According to PBEsol, Mo₁₅SiSb₁₁ (Cm, #8) has a density of states within about 0.4 eV of the Fermi level of 0.604 states/eV per atom. At the HISS level, Pt₅Zr₃ (P4/mmm, #123) shows a density of states within about 0.4 eV of the Fermi level of 0.317 states/eV per atom. According to PBEsol, ordered Hf₃Te₀.₅S₀.₅ (I222, #23) has a density of states within about 0.4 eV of the Fermi level of 0.737 states/eV per atom and an energy of mixing from Hf3Te and Hf3S in the I-4 structure of 24.44 meV/atom. According to HSE06, a neutral vacancy on the Rh sublattice in Zn₃AuRh₂Y₃ (P31m, #157) (27-atom simulation cell) has a density of states within about 0.4 eV of the Fermi level of 0.481 states/eV per atom. According to PBEsol, F substituting for B in Mg2Ir5B2As (P4/mbm) (1 in 12) has a density of states within about 0.4 eV of the Fermi level of 0.304 states/eV per atom. According to vdW-DF3-opt1, Bi substituting for Ge in TiMoSiGe (Pmm2) (1 in 8) has a density of states within about 0.4 eV of the Fermi level of 0.700 states/eV per atom. At the LDA level, ordered SnCdSTe₀.₇₅Se₀.₂₅ (Fmm2, #42) shows a density of states within about 0.4 eV of the Fermi level of 0.166 states/eV per atom. At the BEEF-vdW level, Cl substituting for S in TiSn3S4Te4 (C2/m) (1 in 12) shows a density of states within about 0.4 eV of the Fermi level of 0.410 states/eV per atom. At the PBEsol level, Ti4TaAl5 (P4/mmm) shows a density of states within about 0.4 eV of the Fermi level of 0.808 states/eV per atom. According to r2SCAN, GaMn₃ (P2₁/m, #11) (remark: doubtful: the cell isn't fully relaxed) has a density of states within about 0.4 eV of the Fermi level of 0.750 states/eV per atom, a spin polarisation near the Fermi level of 2.29 % and a largest spin moment on one atom of 3.726 μB. When GaMn3 (I4/mmm) is measured, the ordered moment is 2 μB (powder, for Mn, neutron diffraction). According to HSE06, AuNb₂C (Cmcm, #63) has a density of states within about 0.4 eV of the Fermi level of 0.425 states/eV per atom. According to HSE06, Ga substituting for Sn in SnGe3 (I-42d) (1 in 8) has a density of states within about 0.4 eV of the Fermi level of 0.122 states/eV per atom. According to r2SCAN, W at the Zr position in Ga₄ZrSc (F4̄3m, #216) (sublattice concentration 1/4) has a density of states within about 0.4 eV of the Fermi level of 0.342 states/eV per atom. At the HSE06 level, a neutral Fe vacancy (site 3 of 3) in Fe5Pt2Ni (Pbam) (32-atom cell) shows a density of states within about 0.4 eV of the Fermi level of 0.328 states/eV per atom, a spin polarisation near the Fermi level of -48.02 %, a net spin moment of the cell of 65.88 μB and a largest spin moment on one atom of 3.436 μB. At the r2SCAN+rVV10 level, orthorhombic Cu2GeSe3 (Imm2) shows a density of states within about 0.4 eV of the Fermi level of 0.170 states/eV per atom. At the PBEsol level, strontium (Im3̄m, #229) shows a density of states within about 0.4 eV of the Fermi level of 1.408 states/eV per atom.